First-principles data

Compound & Space group & Case & Method & Remark & Volume [Å³ per atom] & observed \\
\hline
ScTe & P63/mmc & biaxial ε_∥ = +2%, (0001) plane & LAK & - & 27 & unstrained ScTe (P63/mmc): volume 24.71 Å³/atom (293 K, diffraction) \\
AlSiGe2C3N & Pm & - & HSE06 & - & 11 & - \\
Pt3Cu4 & R3m & at 1.5 GPa & PBEsol & - & 13 & - \\
NbWCo10 & P312 & at 1.5 GPa & PET-OMat-S (machine-learned potential) & - & 12 & - \\
CdHg4Se3STe & C2221 & +1% biaxial strain in the (010) plane & Stillinger-Weber (force field) & - & 29 & - \\
PtHg8 & I4/mmm & - & PBEsol & - & 21 & - \\
Co4PtNi3 & C2/m & -0.75% biaxial strain in the (100) plane & PBEsol & - & 11 & - \\
Zr4CN & Cmmm & - & TM & - & 16 & - \\
V2MoO8 & Cmm2 & uniaxial strain ∥ [100]: +0.75% & r2SCAN & - & 13 & unstrained V2MoO8 (Cmm2): volume 13.18 Å³/atom (diffraction) \\
CsRbPdC2 & P3m1 & - & PBEsol & - & 27 & - \\
Cu2GeS3 & Imm2 & at 10 GPa & r2SCAN & - & 17 & - \\
MnCo2Al & Fm-3m & - & PBEsol & - & 11 & - \\
InPbSb & P63mc & biaxial ε_∥ = -3%, (0001) plane & TM & - & 29 & - \\
TaS3 & Cmcm & - & r²SCAN+D3(BJ) & - & 18 & TaS3 (P21/m): volume 18.55 Å³/atom (293 K, diffraction) \\
Mn5In & Cmmm & uniaxial strain ∥ [010]: -1% & r2SCAN & doubtful: it relaxed to a cell whose proportions differ from the given one's by over 8% & 16 & - \\
Nb7Ru & Im-3m & - & HSE06 & - & 17 & - \\
Rb2K2AgAuP2 & Pm & -1.5% biaxial strain in the (010) plane & r2SCAN & - & 29 & - \\
Cs2TlAlCl6 & Fm-3m & - & LDA & - & 28 & - \\
Bi2Ge2S7 & C2/m & - & MACE-MPA-0 (machine-learned potential) & - & 27 & - \\
Ni2SnSb & P-6m2 & biaxial ε_∥ = +2.25%, (11-20) plane & PET-OMat-S (machine-learned potential) & - & 18 & - \\
F & P21/c & - & r²SCAN+D3(BJ) & doubtful: it relaxed to a cell whose proportions differ from the given one's by over 8% & 13 & - \\
In3Te4 & R-3m & uniaxial strain ∥ [0001]: -3% & HSE06+D3(BJ) & - & 29 & - \\
RbAsBr4 & C2 & - & r2SCAN & - & 38 & - \\
YBr3 & Pmmn & - & r2SCAN & - & 35 & - \\